DFT results

At the PBE level, KMnO4 (space group #88) shows a density of 2.54 g/cm^3, an energy above the convex hull of competing phases of -94 meV/atom and a cohesive energy per atom of 4.43 eV atom⁻¹. Measurements on KMnO4 (Pnma) find a cohesive energy of 2203.8 kJ/mol (298 K). Measurements on KMnO4 (orthorhombic, Pnma) find a density of 2703 kg/m³ (298 K).
At the PBE level, Cl<sub>3</sub>Sr (space group R-3m, no. 166) shows a maximum atomic magnetic moment μ<sub>max</sub> of 0.33 μB, a μ_0M_s of 0.12 T, an unsigned degree of spin polarisation at E<sub>F</sub> of 99 % and an energy of the lowest non-ferromagnetic order relative to the ferromagnetic state of 0.0 meV per magnetic atom.
According to HSE06, HgCdP8 (space group P-1) has a theoretical band gap of 1.3 eV.
According to HSE06, KVWBr6 (space group R3) has a theoretical E<sub>g</sub>^dir of 3.19 eV.
At the r2SCAN level, Li2NiSi (space group F-43m) shows a G-modulus of 58 GPa and a Young modulus of 143 GPa.
According to r2SCAN+rVV10, AlCo<sub>2</sub>O<sub>6</sub>Tl (space group C2/m, no. 12) has a G-modulus of 69 GPa and a Young modulus of 177 GPa.
At the r2SCAN+rVV10 level, BiCdTe<sub>3</sub>Tl (space group Cmcm, no. 63) shows a G-modulus of 14 GPa and a Young modulus of 35 GPa.
At the r2SCAN level, ScAu2Al (space group Fm-3m) shows a G-modulus of 22 GPa and a Young modulus of 64 GPa.
At the r2SCAN+U fit to orders, Monte Carlo level, F<sub>8</sub>Mn<sub>3</sub> (space group P-1, no. 2) shows a Curie point from a fit to magnetic orderings of 81 K.
According to r2SCAN+U, Be<sub>2</sub>I<sub>6</sub>Mn (space group Ibam, no. 72) has a formation enthalpy of -0.7 eV atom⁻¹.
According to r2SCAN, KBa2Nb3O10 (space group I-4m2) has a formation enthalpy of -3.0 eV atom⁻¹.
At the PBE level, CrNaS<sub>2</sub> (space group Fd-3m, no. 227) shows a density of 3.25 g/cm^3, an energy above the convex hull of competing phases of 30 meV/atom and a cohesive energy per atom of 3.76 eV atom⁻¹. In experiments on CrNaS2 (caswellsilverite, R-3m), the density is 3.3 g/cm³ (calculated from cell, X-ray).
At the r2SCAN level, F<sub>6</sub>MgPb<sub>2</sub> (space group I4/mmm, no. 139) shows a theoretical band gap of 5.3 eV.
According to r2SCAN, As<sub>2</sub>KPt<sub>2</sub> (space group P4/nmm, no. 129) has a formation enthalpy of -0.5 eV atom⁻¹.
At the r2SCAN+rVV10 level, AgTe<sub>6</sub>Zr<sub>3</sub> (space group R-3, no. 148) shows a theoretical band gap of 0.0 eV.
At the r2SCAN level, Ba<sub>2</sub>O<sub>6</sub>TaTi (space group Fm-3m, no. 225) shows a formation enthalpy of -3.3 eV atom⁻¹.
At the PBE level, BaAu2Ge2 (space group I4/mmm) shows a magnetic moment of 0.0 μB/atom.
According to r2SCAN+U, KNa<sub>3</sub>O<sub>12</sub>U<sub>4</sub> (space group Im-3, no. 204) has an average volume per atom of 15 Å³ per atom.
According to PBEsol, Rh<sub>3</sub>Sr<sub>2</sub> (space group Cmce, no. 64) has a formation enthalpy of -0.2 eV atom⁻¹.
According to r2SCAN+rVV10, MnS<sub>4</sub>Y<sub>2</sub> (space group Cmc2<sub>1</sub>, no. 36) has a density of 4.02 g/cm^3, an energy above the convex hull of competing phases of 28 meV/atom and a cohesive energy per atom of 5.51 eV atom⁻¹. As measured, it has a density of 3.94 g/cm³ (MnY2S4 type).
At the r2SCAN+U level, O<sub>4</sub>P<sub>3</sub>V (space group P4/n, no. 85) shows a theoretical E<sub>g</sub>^dir of 1.92 eV.
According to PBE, As<sub>4</sub>MgRh<sub>6</sub> (space group P-6m2, no. 187) has an average volume per atom of 16 Å³ per atom. In the lab, As4MgRh6 (P-6m2) shows a volume of 15.03 Å³/atom (diffraction).
According to r2SCAN, FK<sub>3</sub>O<sub>4</sub>Se (space group I4/mcm, no. 140) has a magnetic moment of 0.0 μB/atom.
According to r2SCAN, AuCa<sub>3</sub>Tl (space group I4mm, no. 107) has a density of 5.91 g/cm^3, an energy above the convex hull of competing phases of 75 meV/atom, a cohesive energy per atom of 2.91 eV atom⁻¹ and a density of states at the Fermi level of 0.70 per eV per atom.
According to r2SCAN+rVV10, PbPdO2 (space group Imma) has an average volume per atom of 15 Å³ per atom. Measurements on it find a volume of 15.05 Å³/atom (diffraction).
At the r2SCANh level, SrGaGeH (space group P3m1) shows a magnetic moment of 0.0 μB/atom.
At the r2SCAN+U level, CrHoO<sub>6</sub>Te (space group P-31c, no. 163) (remark: 4f moments left out) shows a maximum atomic magnetic moment μ<sub>max</sub> of 2.42 μB, a μ_0M_s of 0.00 T and an energy of the lowest non-ferromagnetic order relative to the ferromagnetic state of -6 meV per magnetic atom.
At the r2SCAN0 level, MgZrF6 (space group Fm-3m) shows a magnetic moment of 0.0 μB/atom.
At the r2SCAN level, BaO<sub>7</sub>Te<sub>2</sub> (space group Imma, no. 74) shows an average volume per atom of 15 Å³ per atom.
At the r2SCAN level, Re2B3 (space group R3m) shows a magnetic moment of 0.0 μB/atom.
At the r2SCAN level, NaCu2InI6 (space group Cm) shows a density of 5.05 g/cm^3, an energy above the convex hull of competing phases of 58 meV/atom, a cohesive energy per atom of 2.47 eV atom⁻¹ and a density of states at the Fermi level of 0.19 per eV per atom.
According to r2SCAN+rVV10, S<sub>9</sub>Te<sub>3</sub> (space group R3, no. 146) has a first-step O<sub>2</sub> uptake by mass of 25.0 %.